orthorhombic W₆CoPtNi₄ (space group Amm2, no. 38), (100) biaxial strain, ε = -4.5%; r2SCAN meta-GGA; lattice constant a 2.755 Å; lattice constant b 5.064 Å; lattice constant c 21.85 Å; density 17.35 g/cm³; mean distance to the nearest neighbour 2.517 Å; shortest distance from Pt to its first shell of neighbours 2.532 Å
orthorhombic ZrV₂C (space group Cmcm, no. 63), (010) biaxial strain, ε = -2.4%; r2SCAN meta-GGA; lattice constant a 3.099 Å; lattice constant b 9.429 Å; lattice constant c 6.837 Å; density 6.819 g/cm³; mean distance to the nearest neighbour 2.252 Å; shortest distance from C to its first shell of neighbours 2.150 Å
hexagonal SrHOCl (space group P6₃mc, no. 186); HSE06 hybrid DFT; lattice constant a 4.161 Å; lattice constant c 10.03 Å; density 3.094 g/cm³; mean distance to the nearest neighbour 1.816 Å
orthorhombic Ti₂NbMoS₈ (space group Pmm2, no. 25), uniaxially strained by -1% along [100]; r²SCAN+rVV10; lattice constant a 3.266 Å; lattice constant b 12.17 Å; lattice constant c 5.736 Å; density 3.940 g/cm³; mean distance to the nearest neighbour 2.424 Å; shortest distance from S to its first shell of neighbours 2.421 Å
trigonal PbHg₃SSe₃ (space group P3m1, no. 156), (0001) biaxial strain, ε = -4.5%; HSE06 hybrid DFT; lattice constant a 4.146 Å; lattice constant c 15.71 Å; density 7.653 g/cm³; mean distance to the nearest neighbour 2.632 Å; shortest distance from Pb to its first shell of neighbours 2.850 Å; longest distance from Pb to its first shell of neighbours 3.111 Å
GaAs5 (space group Cc), at 6 GPa; rev-vdW-DF2; lattice constant a 8.424 Å; lattice constant b 10.86 Å; lattice constant c 5.338 Å; density 6.390 g/cm³; mean distance to the nearest neighbour 2.522 Å
TiSOCl6 (space group P-1), at 1 GPa; r²SCAN+D3(BJ); lattice constant a 5.965 Å; lattice constant b 7.398 Å; lattice constant c 10.57 Å; density 2.508 g/cm³; mean distance to the nearest neighbour 2.031 Å; shortest distance from Ti to its first shell of neighbours 2.183 Å; vs experiment: TiSOCl6 (P-1): a = 6.179, b = 7.675, c = 10.714 Å (140 K, X-ray diffraction, on the paper's own axes)
keatite (silica); GGA-PBEsol; lattice constant a 7.535 Å; lattice constant c 9.093 Å; density 2.319 g/cm³; mean distance to the nearest neighbour 1.615 Å; shortest distance from Si to its first shell of neighbours 1.612 Å; longest distance from Si to its first shell of neighbours 1.623 Å; vs experiment: a = 7.456, c = 8.604 Å (keatite, tetragonal); SiO2 (amorphous, fused silica): density 2.21 g/cm³ (298 K)
tetragonal Ag₆CdGa (space group P4/mmm, no. 123); r2SCAN meta-GGA; lattice constant a 4.109 Å; lattice constant c 8.261 Å; density 9.875 g/cm³; mean distance to the nearest neighbour 2.884 Å
tetragonal Ru₂Al₃ (space group I4/mmm, no. 139), at 7.5 GPa; r2SCAN meta-GGA; lattice constant a 3.044 Å; lattice constant c 14.07 Å; density 7.210 g/cm³; mean distance to the nearest neighbour 2.515 Å; shortest distance from Ru to its first shell of neighbours 2.489 Å; longest distance from Ru to its first shell of neighbours 3.044 Å
Ti3FeRh2 (space group P4/mmm); r2SCAN meta-GGA; lattice constant a 2.940 Å; lattice constant c 9.776 Å; density 7.962 g/cm³; mean distance to the nearest neighbour 2.614 Å
HfSnSe4 (space group P-3m1), -1% biaxial strain in the (0001) plane; r²SCAN+D3(BJ); lattice constant a 3.747 Å; lattice constant c 12.52 Å; density 6.689 g/cm³; mean distance to the nearest neighbour 2.677 Å; shortest distance from Sn to its first shell of neighbours 2.690 Å; longest distance from Sn to its first shell of neighbours 2.690 Å
trigonal Hg₅Se₄Te (space group P3m1, no. 156); GGA-PBEsol; lattice constant a 4.397 Å; lattice constant c 35.98 Å; density 7.972 g/cm³; mean distance to the nearest neighbour 2.679 Å
Ni7Cu2 (space group P-31m); GGA-PBEsol; lattice constant a 4.262 Å; lattice constant c 6.041 Å; density 9.398 g/cm³; mean distance to the nearest neighbour 2.445 Å; shortest distance from Ni to its first shell of neighbours 2.436 Å; longest distance from Ni to its first shell of neighbours 2.478 Å
tetragonal CoPtAg₂Al₄ (space group P4mm, no. 99); GGA-PBEsol; lattice constant a 2.923 Å; lattice constant c 13.47 Å; density 8.335 g/cm³; mean distance to the nearest neighbour 2.620 Å
MgBeZn4S6 (space group Cm), -1% uniaxial strain along [100]; HSE06 hybrid DFT; lattice constant a 6.500 Å; lattice constant b 11.42 Å; lattice constant c 6.221 Å; density 3.505 g/cm³; mean distance to the nearest neighbour 2.251 Å; shortest distance from S to its first shell of neighbours 2.120 Å
tetragonal Pd₅ZnBi (space group P4/mmm, no. 123), (001) biaxial strain, ε = +2%; r2SCAN meta-GGA; lattice constant a 4.026 Å; lattice constant c 7.475 Å; density 11.05 g/cm³; mean distance to the nearest neighbour 2.731 Å; shortest distance from Zn to its first shell of neighbours 2.725 Å; longest distance from Zn to its first shell of neighbours 2.847 Å
orthorhombic perovskite strontium zirconate (space group Pnma, no. 62), uniaxially strained by +2.4% along [100]; HSE06 hybrid DFT; lattice constant a 5.966 Å; lattice constant b 8.157 Å; lattice constant c 5.732 Å; density 5.402 g/cm³; mean distance to the nearest neighbour 2.180 Å; shortest distance from O to its first shell of neighbours 2.087 Å; vs experiment: SrZrO3 (perovskite, Pnma): a = 4.101 Å (on the paper's own axes); unstrained SrZrO3 (Pnma): density 5.48 g/cm³
tetragonal Nb₅V₂ (space group I4/mmm, no. 139); r2SCAN meta-GGA; lattice constant a 3.225 Å; lattice constant c 22.48 Å; density 8.046 g/cm³; mean distance to the nearest neighbour 2.765 Å; shortest distance from V to its first shell of neighbours 2.664 Å; longest distance from V to its first shell of neighbours 3.241 Å
V3Ru2 (space group P4/mmm), +1% biaxial strain in the (110) plane; r2SCAN meta-GGA; lattice constant a 2.978 Å; lattice constant c 15.16 Å; density 8.771 g/cm³; mean distance to the nearest neighbour 2.556 Å; shortest distance from V to its first shell of neighbours 2.540 Å; longest distance from V to its first shell of neighbours 3.060 Å
Au7In2Ga2 (space group C2/m); GGA-PBEsol; lattice constant a 12.03 Å; lattice constant b 8.862 Å; lattice constant c 4.220 Å; density 13.60 g/cm³; mean distance to the nearest neighbour 2.625 Å; β of the conventional cell 108.4 °
MnPtNi2 (space group P4/mmm); GGA-PBEsol; lattice constant a 3.646 Å; lattice constant c 3.640 Å; density 12.61 g/cm³; mean distance to the nearest neighbour 2.576 Å
TaWV2Se8 (space group Imm2), no spin; r²SCAN+D3(BJ); lattice constant a 3.350 Å; lattice constant b 25.15 Å; lattice constant c 5.804 Å; density 7.461 g/cm³; mean distance to the nearest neighbour 2.510 Å
trigonal CoPdAu₂In (space group P3m1, no. 156), uniaxially strained by +1% along [0001]; r2SCAN meta-GGA; lattice constant a 4.292 Å; lattice constant c 5.730 Å; density 12.24 g/cm³; mean distance to the nearest neighbour 2.677 Å; shortest distance from Au to its first shell of neighbours 2.581 Å; longest distance from Au to its first shell of neighbours 2.934 Å
C4O2S4 (space group P21/c), at 1 GPa; HSE06+D3; lattice constant a 3.854 Å; lattice constant b 10.66 Å; lattice constant c 8.124 Å; density 2.122 g/cm³; mean distance to the nearest neighbour 1.441 Å; shortest distance from O to its first shell of neighbours 1.210 Å; vs experiment: C4O2S4 (P21/c): a = 3.932, b = 10.886, c = 8.3 Å (on the paper's own axes)
orthorhombic TiAlCr₂N₄ (space group Pmm2, no. 25), at 4.5 GPa; r2SCAN meta-GGA; lattice constant a 2.933 Å; lattice constant b 4.142 Å; lattice constant c 5.818 Å; density 5.517 g/cm³; mean distance to the nearest neighbour 2.041 Å; mean distance from the Al site to its 6 nearest neighbours 2.040 Å
rhombohedral NaAg₂InCl₆ (space group R3, no. 146); GGA-PBEsol; lattice constant a 6.733 Å; lattice constant c 18.02 Å; density 3.987 g/cm³; mean distance to the nearest neighbour 2.566 Å
SnGe2STe2 (space group P-3m1), at 1 GPa; r2SCAN meta-GGA; lattice constant a 4.152 Å; lattice constant c 10.19 Å; density 6.014 g/cm³; mean distance to the nearest neighbour 2.887 Å; shortest distance from Sn to its first shell of neighbours 3.119 Å; longest distance from Sn to its first shell of neighbours 3.119 Å
trigonal BaRhBiO₆ (space group P312, no. 149); r2SCAN meta-GGA; lattice constant a 5.435 Å; lattice constant c 5.722 Å; density 6.186 g/cm³; mean distance to the nearest neighbour 2.057 Å
hexagonal K₆AsBi (space group P6̄m2, no. 187); HSE06 hybrid DFT; lattice constant a 6.013 Å; lattice constant c 10.64 Å; density 2.583 g/cm³; mean distance to the nearest neighbour 3.449 Å; shortest distance from Bi to its first shell of neighbours 3.472 Å; longest distance from Bi to its first shell of neighbours 3.956 Å
orthorhombic Ti₄Mn₂Rh₄Au₂Al₃Ga (space group Fmm2, no. 42), uniaxially strained by +3% along [010]; r2SCAN meta-GGA; lattice constant a 8.475 Å; lattice constant b 8.748 Å; lattice constant c 12.36 Å; density 9.113 g/cm³; mean distance to the nearest neighbour 2.587 Å; shortest distance from Al to its first shell of neighbours 2.581 Å
monoclinic Ga₂Al₃P₅ (space group Cm, no. 8), uniaxially strained by +1.5% along [100]; r2SCAN meta-GGA; lattice constant a 13.00 Å; lattice constant b 3.860 Å; lattice constant c 9.476 Å; density 3.029 g/cm³; mean distance to the nearest neighbour 2.368 Å; shortest distance from Al to its first shell of neighbours 2.366 Å